DFT results

## orthorhombic Ca2BiInS5 (space group Cmc21), 2 GPa
HSE06 results
calculated electronic band gap: 2.41 eV

## cubic LiTiPtGa (space group P-43m)
r2SCAN results
average volume per atom: 14.5 Å³ per atom

## tetragonal RuCo4Al5 (space group P4/mmm)
BEEF-vdW results
DOS within ~0.2 eV of EF: 0.407 states/eV per atom

## tetragonal Mn3AuN (space group P-4m2)
r2SCAN results
reflectivity R(λ = 589 nm): 46.54 %
n(589 nm): 2.628
n(193 nm): 1.685
imaginary refractive index (193 nm): 1.849

## monoclinic Cs2H2Te (space group C2/c), +2% isotropic strain within the (010) plane
PBEsol results
remark: doubtful
direction-averaged hole mass mh (harmonic mean): 1.731 m₀

## monoclinic SbTeSe4 (space group P2/m)
rev-vdW-DF2 results
average volume per atom: 26.9 Å³ per atom

## monoclinic BaGd2S3 (space group C2/m), fixed BaGd2Se3 cell
HISS results
largest local spin magnetic moment μ_spin: 7.166 Bohr magnetons

## cubic Mn4FeRu3Ni4Ga4 (space group P-43m)
r2SCAN results
unit cell dimension a: 5.846 Å
density: 9.078 g/cc
average nearest-neighbour interatomic distance: 2.506 Å

## trigonal SiGe3 (space group P3m1), +3% isotropic strain within the (0001) plane
GFN1-xTB (tight binding) results
average volume per atom: 24.7 Å³ per atom

## triclinic C6H14N4O4Te2 (space group P-1)
PBEsol results
remark: doubtful: it includes the strain energy of another functional's geometry
formation energy: -0.36 eV atom⁻¹

## SrCaMg2Zn2Ge4 (space group C222), -1% uniaxial strain along [001]
PBEsol results
average volume per atom: 20.7 Å³ per atom

## orthorhombic InGaS3 (space group Cmc21)
PBEsol+D3 results
calculated minimum direct band gap: 1.861 eV
expt.: InGaS3 (P61): band gap = 2.73 eV (imaging spectroscopic ellipsometry)

## trigonal Cd2HgTe3 (space group P3m1)
PBEsol results
elastic tensor component C44: 11.80 GPa
Voigt-Reuss-Hill Poisson ratio ν_VRH: 0.352
polycrystalline longitudinal sound velocity: 3.026 km s⁻¹
transverse elastic wave velocity in the polycrystal: 1.444 km s⁻¹
Debye temperature (elastic): 148.8 K

## Rb2MgCdF6 (space group Fm-3m), +2% biaxial strain in the (001) plane, other dimensions held
PBEsol results
me*: 0.51 m₀

## CoCuAl3 (space group I4mm)
r2SCAN results
remark: doubtful: a missing or small moment may come from starting with too little spin, or none
average volume per atom: 12.8 Å³ per atom

## cubic K2TaNbO6 (space group Fm-3m)
GW (G0W0 from r²SCAN) results
calculated electronic band gap: 2.99 eV
expt.: KTa0.5Nb0.5O3 (alloy): band gap = 3.6 eV